Computed values

formula; space group; case; experiment; functional; remark; result
InGaNAs; #25; -; -; DFT-PBE; -; "unit-cell parameter a 3.600 angstrom; b lattice parameter 3.897 angstrom; unit cell dimension c 5.543 angstrom; calculated density 5.838 g/cm^3; average nearest-neighbor distance 2.209 angstrom"
Mn2FePdNi12; Pmmm; -; -; PET-OMat-S (machine-learned potential); -; formation energy from the elements -0.07 eV/atom
GaAlAsSb; R3m; +4.5% shear strain between [1-100] and [11-20]; -; DFT-PBEsol; -; calculated min. direct gap 0.177 eV
ordered Ta0.5Nb0.5S2; #187; -; -; rVV10; -; calculated electronic band gap 0.00 eV
Hf3ZrS8; Pmm2; -; -; SevenNet-0 (machine-learned potential); -; formation energy from the elements -1.39 eV/atom
AsAlO3; #160; under 4.5 GPa; -; SevenNet-l3i5+D3(BJ) (machine-learned potential); -; cell volume per atom 10.9 Å^3/atom
ordered InP0.5As0.5; #115; +1.5% (001) biaxial strain; -; GFN1-xTB (tight binding); without LO-TO splitting; highest-frequency Γ mode without LO–TO splitting 322 cm⁻¹
indium monotelluride; -; ultrathin sheet, using the InSe cell parameters; -; DFT-PBEsol; -; calculated electronic band gap 1.19 eV
metacinnabar (mercury sulfide); -; -; HgS (F-43m): highest zone-centre phonon 177 cm⁻¹ (film, optical spectra); DFT-PBEsol; without LO-TO splitting; highest-frequency Γ mode without LO–TO splitting 176 cm⁻¹
ordered Hf0.6Ti0.4N; #166; +1% uniaxial deformation along [0001]; -; DFT-PBEsol; -; average strain perpendicular to the loading direction -0.286 %
ZrTi3Si2Ge2; Pm; -; -; PET-OMat-S (machine-learned potential); -; lowest zone-centre optic mode frequency (negative when imaginary) 123.8 cm⁻¹
MgZnTe2; R3m; -; -; DFT-PBEsol; -; "calculated density 4.675 g/cm^3; average nearest-neighbor distance 2.671 angstrom; unit-cell parameter a 4.407 angstrom; unit cell dimension c 21.85 angstrom; avg. NN distance at the Te site (4 neighbors) 2.711 angstrom"
FePdPt2; Pmmm; -; -; MACE-MPA-0 (machine-learned potential); -; formation energy from the elements -0.18 eV/atom
MnGa2GeO6; #187; -; -; DFT-PBE; -; magnetization M 0.44 μ_B/atom
Zr2HfTiO8; #1; -; -; GW (G0W0 from PBEsol); -; calculated min. direct gap 4.779 eV
B2 YAu; Pm-3m; on the lattice of YZn; -; DFT-PBE; -; "near-Fermi-level density of states (DOS, window half-width ≈ 0.2 eV) 0.593 states/eV per atom; average Fermi velocity 6.075 10⁵ m/s; Hill-averaged shear modulus GH 35.10 GPa; isotropic Young's modulus in the Voigt–Reuss–Hill (VRH) scheme 93.49 GPa; elastic stiffness constant C11 136.0 GPa; elastic stiffness constant C12 71.04 GPa"
Mo3Ni; #221; -; -; DFT (LDA); -; cell volume per atom 13.7 Å^3/atom
sodium fluoride; #225; using the AgF cell parameters; unstrained NaF (Fm-3m): band gap 11.5 eV; DFT-r2SCAN; -; calculated electronic band gap 6.26 eV
Ba2SnGeS4; -; ultrathin sheet; -; DFT-PBE; doubtful: it includes the strain energy of another functional's geometry; formation energy from the elements -1.08 eV/atom
CuZnO2; R3m; -; -; DFT-PBE; -; "near-Fermi-level density of states (DOS, window half-width ≈ 0.2 eV) 0.681 states/eV per atom; average Fermi velocity 2.238 10⁵ m/s; Hill-averaged shear modulus GH 25.54 GPa; isotropic Young's modulus in the Voigt–Reuss–Hill (VRH) scheme 72.18 GPa; elastic stiffness constant C11 200.0 GPa; elastic stiffness constant C12 126.1 GPa"
PdAuPb4; I422; +2.4% biaxial strain in the (001) plane, other dimensions held; -; DFT-PBEsol; -; near-Fermi-level density of states (DOS, window half-width ≈ 0.2 eV) 0.470 states/eV per atom
Y2ScInN4; #8; -; -; DFT-PBE; -; cell volume per atom 13.6 Å^3/atom
cubic rubidium manganese fluoride; -; under uniaxial strain of +3% in the [110] direction, other dimensions fixed; -; CHGNet 0.3.0 (machine-learned potential); -; "E_strain 3.924 meV/atom; uniaxial stress σ (positive in tension) 2.377 GPa"
InPb; Pm-3m; -; -; DFT-PBE; without LO-TO splitting; highest-frequency Γ mode without LO–TO splitting 73 cm⁻¹